DFT results

GGA-PBEsol gives MnCo3 (space group P4/mmm) (-2% biaxial strain in the (001) plane) a total magnetic moment per atom of 2.04 μB per atom. As measured, unstrained Co0.75Mn0.25 (alloy, Fm-3m) has a saturation moment per atom of 0.5 μB (magnetisation).
GGA-PBE predicts that monoclinic SnSiO4 (space group Cc) (+5.4% [010]/[001] shear strain) has an average nearest-neighbor distance of 1.685 angstrom, a d_min(Si–first shell) of 1.618 angstrom and a longest center-to-vertex distance in the Si coordination polyhedron of 1.650 angstrom.
GGA-PBE gives w-InN a shear modulus (VRH average) of 53.27 GPa, an aggregate Young's modulus Y (VRH) of 139.5 GPa, an elastic stiffness constant C11 of 199.6 GPa, an elastic stiffness constant C12 of 92.90 GPa, an elastic stiffness constant C13 of 75.48 GPa and an elastic stiffness constant C33 of 207.9 GPa. Experimentally, it has a C12 of 104 GPa (298 K). Experimentally, InN (P63mc) has a C11 of 225 GPa (film, grazing-incidence inelastic x-ray scattering), a C13 of 108 GPa (film, grazing-incidence inelastic x-ray scattering) and a C33 of 265 GPa (film, grazing-incidence inelastic x-ray scattering).
SevenNet-0 (machine-learned potential) gives Li2NbBiO6 (space group R-3) (+0.75% biaxial strain in the (0001) plane) a strain energy per atom of 0.716 meV per atom and a direction-averaged in-plane stress σip (positive for tension) of 1.296 GPa.